First-principles data

compound; space group; case; experiment; theory; remark; E_vac − E_CBM [eV]
Sn₂Pb₃S₂Se₃; R3m; (112̄0) facet, 6.3 Å film; -; DFT-PBEsol; doubtful: the cells may differ in a second way, such as a distortion that only some of them made, so their differences needn't come from the stated change; 4.0
GaSe (gallium selenide); -; free-standing 2D crystal; -; DFT-r2SCAN; -; 3.7
ZrSe₂ (zirconium diselenide); P6̄m2; free-standing 2D crystal, 5 layers; ZrSe2 (P-3m1): electron affinity = 5.02 eV ((001) face, photoemission threshold minus known band gap); HSE06+D3; -; 5.4
Rb₂AgBiCl₆ (rubidium silver bismuth chloride); I4/m; (100) facet, 3.7 Å film; -; r²SCAN+D3(BJ)-ATM; -; 5.4
Sn₄AuRb₃; Pmmn; (100) facet, 17.7 Å film; -; DFT-HSE06; -; 2.7
CdS; P42/mnm; (100) surface, 10.6 Å film; CdS (wurtzite, P63mc): electron affinity = 4.73 eV; DFT (LDA); -; 4.8
AlSiP3; Pnma; (100) surface, 8.8 Å film; -; PBEsol+D3(BJ); doubtful: the cells may differ in a second way, such as a distortion that only some of them made, so their differences needn't come from the stated change; 4.4
wolframite-type magnesium molybdate; -; (110) facet, 10.9 Å film; -; TASK; -; 4.4
Zn₂Cd₃Se₂Te₃; R3m; (112̄0) facet, 6.5 Å film; -; DFT-HSE06; -; 3.6
Ga₅NPAs₃; Cm; (010) facet, 5.7 Å film; -; DFT-r2SCAN; -; 4.6
ordered PbS₀.₇₅Se₀.₂₅; Pmmn; (100) facet, 8.4 Å film; -; DFT-HSE06; -; 3.1
ordered Ga₀.₆Al₀.₄As; I4̄m2; (100) facet, 8.0 Å film; -; DFT (LDA); -; 4.2
ZnAl₂Se₄ (zinc aluminum selenide); I4̄2m; (101) facet, 4.9 Å film; -; DFT (LDA); -; 5.2
LaLuO3; R-3; (0001) surface, 10.2 Å film; -; DFT-r2SCAN; -; 0.6
Bi₂S₂Te; R3̄m; free-standing 2D crystal, 3 layers; -; HSE06+D3; -; 4.8
Ra2PdO3; Immm; (001) surface, 6.7 Å film; -; DFT-r2SCAN; -; 1.8
PbO; P63mc; sheet, 1 layer; -; DFT-r2SCAN; -; 2.0
Sr2ZnNAs; P21/m; (100) surface, 13.0 Å film; -; HSE12s; -; 1.5
In₂Tl₃I₅; C2/m; (110) facet, 9.2 Å film; -; HISS; -; 2.8
MoWS₃Se; C2/m; free-standing 2D crystal, 2 layers; -; r²SCAN+D3(BJ); -; 4.4
HfGeSi2O8; Cmm2; (010) surface, 9.5 Å film; -; DFT-r2SCAN; -; 4.1
ZnSrAsF; -; (100) slab, about 8 Å thick; -; DFT-HSE06; -; 2.3
RhTeCl; C2/m; free-standing 2D crystal, 1 layer; -; r²SCAN+D3(BJ); -; 4.3
RaPo; Fm3̄m; (110) facet, 12.9 Å film; -; DFT-r2SCAN; -; 2.5
CsCoF3; P63/mmc; (11-20) surface, 12.5 Å film; -; r²SCAN+rVV10; -; 3.4
HgBaAsF; P4/nmm; (100) facet, 6.7 Å film; -; DFT-HSE06; -; 3.1
Cs2SCl4Br2; I4/mmm; (100) surface, 11.1 Å film; -; HSE03; -; 4.0
PtSnS; Pca21; (100) surface, 6.1 Å film; -; DFT-r2SCAN; -; 4.6
CdSnO₃ (cadmium metastannate); P2₁/m; (010) facet, 9.8 Å film; -; DFT-r2SCAN; -; 4.9
ordered W₀.₄Mo₀.₆Se₂; Cm; free-standing 2D crystal, 2 layers; -; r²SCAN+D3(BJ); doubtful; 3.9
BiSb3Se4Te2; -; sheet; -; DFT-r2SCAN; -; 4.7
Sb₂S₃ (antimony trisulfide); P1̄; free-standing 2D crystal, 1 layer; -; HSE06+D3; -; 2.9